DFT results

crystal, symmetry, case, functional, remark, result, observed
TiSiCSn, Pmm2, -, PBEsol, -, formation energy 0.41 eV per atom, -
SnWS3Se, -, freestanding sheet, r2SCAN, doubtful, work function 5.64 eV, -
BaAl2HfO6, P4/mmm, -, SevenNet-l3i5 (machine-learned potential), -, elastic constant C44 117.3 GPa; Poisson's ratio (Hill average) 0.258; longitudinal speed of sound in a polycrystal 6.730 km/s; transverse speed of sound in a polycrystal 3.843 km/s; elastic Debye temperature 578.4 K, -
Cs2VF6, Cmcm, -, PBE+U, -, formation energy -3.19 eV per atom, -
Zn2NCl, P3m1, -, PBE+D3(BJ), without LO-TO splitting, highest zone-center phonon 586 cm⁻¹, -
CaSO4, F-43m, -, MACE-MPA-0 (machine-learned potential), -, volume 25.7 Å³ per atom, CaSO4 (Cmcm): volume = 12.63 Å³/atom (diffraction)
chalcopyrite ZnSiAs2, -, (001) in-plane biaxial strain of -1%, PBE0@PBE, -, calculated band gap 2.47 eV, "unstrained ZnSiAs2 (chalcopyrite, I-42d): band gap = 1.7 eV (300 K, direct)"
AsF5, I4/m, 1.5 GPa, PBE+D3(BJ), -, volume 12.5 Å³ per atom, AsF5 (P63/mmc) at ambient pressure: volume = 15.42 Å³/atom (diffraction)
In6Ga2Te7S, Amm2, +2% [100] uniaxial strain, PBE, -, volume 32.0 Å³ per atom, -
RbLiMgF4, P4/mmm, -, PBEsol, -, volume 14.9 Å³ per atom, -
YRu2Ge2, I4/mmm, -, r2SCAN, -, density of states within about 0.2 eV of the Fermi level 0.466 states/eV per atom, -
NaMn5F12, Cmmm, -, PBE+U, -, formation energy -2.94 eV per atom, -
ScGaO3, R32, -, PBE, -, calculated band gap 3.40 eV, -
Mn3Pd, Pm-3m, -, r2SCAN+rVV10, not the ground state, magnetic moment 2.42 μB per atom, -
polar orthorhombic HfO2, Pca2_1, -, PBEsol, -, formation energy -3.67 eV per atom, "HfO2 (monoclinic, P21/c): formation enthalpy = -1144.7 kJ/mol (298 K)"
Fe5Co4Ni, R-3m, +2.25% biaxial (0001) strain at constant perpendicular cell length, PBEsol, "doubtful: the average over energy may be far from the value at the Fermi level itself, and can even change the other way", density of states within about 0.2 eV of the Fermi level 1.024 states/eV per atom; spin polarisation near the Fermi level -70.18 %, -
Pb3SeTe2, P-3m1, -, AM05, -, volume 32.4 Å³ per atom, -
MnFe2PtNi8, Pmm2, -, r2SCAN, -, density of states within about 0.4 eV of the Fermi level 0.524 states/eV per atom; spin polarisation near the Fermi level -40.73 %; largest spin moment on one atom 3.601 μB, -
Li2TaNbO6, R-3, "uniaxially strained by -3.6% along [0001], zero transverse strain", HSE06@PBE, -, calculated band gap 4.84 eV, -
CsTlSnF6, P3m1, -, PBEsol, -, calculated band gap 4.82 eV, -
K2ZrWO6, P4/mmm, [110]–[001] shear strain: +4.5%, PBE, -, density of states within about 0.2 eV of the Fermi level 0.092 states/eV per atom, -
TaVCN, P3m1, -, PBEsol, -, formation energy -0.75 eV per atom, -
Sr2ZrTiO6, P4/mmm, 4 GPa, LDA, -, volume 12.4 Å³ per atom, -
Zn2SeTe, P-4m2, (100) in-plane biaxial strain of +0.5%, PBEsol, -, "energy relative to the unstrained cell 0.209 meV/atom; mean in-plane stress, positive in tension 0.534 GPa", -
Na4PbO3, Cc, -, PBEsol, -, electron effective mass 1.53 electron masses, -
TaTi2C3, P-3m1, -, LDA, -, density of states within about 0.2 eV of the Fermi level 0.261 states/eV per atom, -
Si5C3Ge2, Imm2, 6 GPa, vdW-DF-cx, -, density of states within about 0.2 eV of the Fermi level 0.180 states/eV per atom, -
HfNbO4, Pmn2_1, -, PET-OMat-S (machine-learned potential), -, lowest optical phonon at the zone centre (negative if imaginary) 71.61 cm⁻¹, -
HfSi5N8, I-4, -, GFN1-xTB (tight binding), -, electron effective mass 4.35 electron masses, -
HfMoCSi, R3m, -, PET-MAD-S 1.6 (machine-learned potential), -, lowest optical phonon at the zone centre (negative if imaginary) 150.6 cm⁻¹, -
Cd2SeS, Ima2, -, revPBE, doubtful: it includes the strain energy of another functional's geometry, energy relative to the P-4m2 order 0.837 meV/atom, -
CuPt-ordered Ga2PAs, -, -, PW91, -, formation energy -0.38 eV per atom, -